Calculated properties

| Crystal | Space group | Case | expt. | Theory | Remark | Result |
|---|---|---|---|---|---|---|
| otavite (cadmium carbonate) | No. 167 | - | - | HSE06 hybrid DFT | - | calculated VBM–CBM gap 4.45 eV |
| trigonal PbSi5C4Ge2 | No. 156 | - | - | LAK | - | enthalpy of formation 0.52 eV per atom |
| tetragonal yttrium nickel borocarbide | No. 139 | - | resistivity = 50 μΩ cm (polycrystal, 300 K, four-probe) | r2SCAN meta-GGA | - | resistivity ρ at 300 K 35.9 μΩ-cm |
| HfTaSi | Ima2 | - | - | r2SCAN+SOC | - | electronic DOS in a window of about ±0.2 eV centered on the Fermi energy 0.516 states/eV per atom |
| tetragonal Ta8Si3C | No. 89 | - | - | r2SCAN meta-GGA | - | lowest ω_opt(Γ) (< 0 if imaginary) -58.18 cm^-1 |
| orthorhombic Al2YLa | No. 38 | in the LaYGa2 lattice | - | DFT (PBEsol) | - | resistivity ρ at 300 K 94.9 μΩ-cm |
| monoclinic ordered Cd0.25Zn0.75Se0.75Te0.25 | No. 8 | uniaxially strained by -1.5% along [001] | - | HSE06 hybrid DFT | - | lowest ω_opt(Γ) (< 0 if imaginary) 35.56 cm^-1 |
| tetragonal RuNb2 | No. 140 | in the Nb2Fe lattice | - | DFT (PBEsol) | - | lowest ω_opt(Γ) (< 0 if imaginary) 67.48 cm^-1 |
| trigonal Ga3Pd2 | No. 164 | - | - | DFT (PBEsol) | - | lowest ω_opt(Γ) (< 0 if imaginary) 100.2 cm^-1 |
| monoclinic Zn6S5Te | No. 8 | uniaxially strained by +2% along [010] | - | HSE06 hybrid DFT | - | calculated smallest direct gap 1.941 eV; ΔE vs. the undeformed cell 2.282 meV per atom; uniaxial tensile stress (negative in compression) 1.698 GPa |
| hexagonal AlNb2ZrC2 | No. 194 | - | - | PET-OMAD-S (machine-learned potential) | - | mean atomic volume 13.9 Å^3/atom |
| orthorhombic Ge6SSe3Te2 | No. 25 | - | - | DFT (PBEsol) | without LO-TO splitting | highest Γ-point phonon frequency 229 cm^-1 |
| cubic ordered Cd0.75Zn0.25S | No. 215 | - | - | r2SCAN meta-GGA | - | orientationally averaged electronic relative permittivity εr,∞ 5.511; orientationally averaged refractive index in the long-wavelength limit 2.348; birefringence Δn (ne − no) 0.000 |
| rhombohedral ordered YIn0.5Al0.5S3 | No. 146 | - | - | MACE-MPA-0+D3(BJ) (machine-learned potential) | - | bulk modulus 75 GPa |
| tetragonal ZnLi2GeS4 | No. 121 | - | - | DFT (PBEsol) | - | enthalpy of formation -0.90 eV per atom |
| rhombohedral In4BP4Sb | No. 160 | under 3 GPa | - | optPBE-vdW | - | mean atomic volume 24.4 Å^3/atom |
| NbFeP | F-43m | - | - | DFT (PBEsol) | - | lowest ω_opt(Γ) (< 0 if imaginary) 296.8 cm^-1; birefringence Δn (ne − no) 0.000 |
| rhombohedral YRbO2 | No. 166 | - | - | HSE06@PBE | - | calculated smallest direct gap 5.495 eV |
| rhombohedral ordered Ga0.2Al0.8As0.2Sb0.8 | No. 160 | under biaxial strain of +1.5% in the (0001) plane | - | DFT (PBEsol) | - | lattice constant a 4.355 Å; lattice parameter c 52.01 Å; density 4.312 g cm⁻³; average nearest-neighbor distance ⟨dNN⟩ 2.617 Å; shortest Al–neighbor distance in the first coordination shell 2.461 Å; longest Al bond length in the first coordination shell 2.668 Å |
| tetragonal PtNdMgGe2 | No. 119 | - | - | PBEsol+SOC | - | electronic DOS in a window of about ±0.2 eV centered on the Fermi energy 1.196 states/eV per atom; largest atomic spin magnetic moment 3.017 μB; maximum magnitude of the site-projected orbital moment 2.321 μB |
| rhombohedral Sc2Te2S | No. 166 | - | - | vdW-DF2 | - | elastic constant C33 34.44 GPa; elastic constant C44 7.78 GPa; Poisson's ratio (Hill) 0.267; longitudinal wave velocity of the polycrystalline aggregate 3.313 km/s; vt (polycrystal) 1.869 km/s; θD^el 201.4 K |
| trigonal GaYSe3 | No. 156 | - | - | rev-vdW-DF2 | doubtful: the gap is so narrow that the bands may be inverted | conduction-band effective mass 0.14 m_0 |
| tetragonal Ga3CdCa | No. 119 | - | - | PET-MAD-S 1.6 (machine-learned potential) | without LO-TO splitting | highest Γ-point phonon frequency 246 cm^-1 |
| tetragonal TiBa2S2Se2 | No. 139 | - | - | DFT-LDA | - | electronic DOS in a window of about ±0.2 eV centered on the Fermi energy 0.245 states/eV per atom |